TaPtSi2 in Pmn21 by PET-MAD-S 1.6 (machine-learned potential) => atomic volume 16 Å³ per atom
Nb2CoInS2 in Pm by PBE => atomic volume 17 Å³ per atom
InGaAlP3 in Cm, Cm configuration, 57% heteroatomic pairs by PET-OMAD-S+D3(BJ) (machine-learned potential) => atomic volume 21 Å³ per atom
CuRu in Pm-3m by PET-OMat-S (machine-learned potential) => atomic volume 13 Å³ per atom
Hg4SSe3 in P3m1 by Stillinger-Weber (force field) => atomic volume 27 Å³ per atom
Mn in Im-3m by PBE => atomic volume 11 Å³ per atom [experiment: Mn (I-43m): volume 12.20 Å³/atom (diffraction)]
Al4SiO8 in C2/m, pressure: 1.5 GPa by r2SCAN => atomic volume 9 Å³ per atom
antiperovskite Ti3InN, +2.25% strain applied along the [110] axis by PBEsol => atomic volume 14 Å³ per atom
rock-salt ZrN in Fm-3m, -1.5% (001) biaxial strain by LDA => atomic volume 11 Å³ per atom [experiment: unstrained ZrN (Fm-3m): volume 11.99 Å³/atom (diffraction)]
β-ErH2 in Fm-3m by PBEsol => atomic volume 11 Å³ per atom [experiment: volume 11.20 Å³/atom (diffraction)]
AuCuSnBi in P3m1 by PBE => atomic volume 23 Å³ per atom
WAs2 in C2/m, -1.5% strain applied along the [100] axis by PET-OMat-S (machine-learned potential) => atomic volume 17 Å³ per atom
Li2FeMn3O8 in R3m by PBEsol => atomic volume 9 Å³ per atom
MnNi2 in I4/mmm by PET-OMat-S (machine-learned potential) => atomic volume 12 Å³ per atom
Na6Se2O8FCl in Fm-3m by PBE+D4 => atomic volume 16 Å³ per atom
ZnAuAlO4 in R3m by MACE-MPA-0 (machine-learned potential) => atomic volume 12 Å³ per atom
Ga3PSb2 in P3m1 by PBEsol => atomic volume 26 Å³ per atom
In3GaP4 in Pmmm, at 3 GPa by PET-OMAD-S (machine-learned potential) => atomic volume 19 Å³ per atom
CsPbI3 in I4/mcm, +1.2% strain applied along the [100] axis by AM05 => atomic volume 49 Å³ per atom [experiment: unstrained CsPbI3 (Pnma): volume 44.51 Å³/atom (295 K, diffraction)]
PbSi3C2Ge2 in Cmm2, -2% strain applied along the [001] axis by SevenNet-l3i5 (machine-learned potential) (remark: doubtful: it relaxed to a cell whose proportions differ from the given one's by over 8%) => atomic volume 18 Å³ per atom
Ga2AlPAs2 in P3m1, +0.75% (11-20) biaxial strain by SCAN => atomic volume 22 Å³ per atom
Sr2TiPbO6 in P4/mmm, pressure: 1.5 GPa by SevenNet-l3i5 (machine-learned potential) => atomic volume 14 Å³ per atom
CdZnSe2 in P3m1 by PBEsol => atomic volume 25 Å³ per atom
CdHgTe2 in P3m1, P3m1 order with 12% unlike pairs by PBE => atomic volume 37 Å³ per atom
Ta2NbN3 in Imm2, +1.2% strain applied along the [001] axis by PET-OMat-S (machine-learned potential) => atomic volume 11 Å³ per atom
Hf7CN6 in R-3m, -1% (0001) biaxial strain by PET-OMat-S (machine-learned potential) => atomic volume 12 Å³ per atom
Cd3HgSe4 in Cmmm by PET-OMat-S (machine-learned potential) => atomic volume 24 Å³ per atom
ScNbN2O in Cmmm, -1% strain applied along the [010] axis by PET-OMAD-S (machine-learned potential) => atomic volume 16 Å³ per atom
BaHfSbBi in R3m by PBE => atomic volume 34 Å³ per atom
PtCuIr in F-43m by PET-OMat-S (machine-learned potential) => atomic volume 16 Å³ per atom
Mn2AlB2 MAB phase by MACE-MPA-0 (machine-learned potential) => atomic volume 9 Å³ per atom [experiment: volume 9.35 Å³/atom (diffraction)]
In2GaP3 in I-4m2, -1% (001) biaxial strain by PBEsol => atomic volume 23 Å³ per atom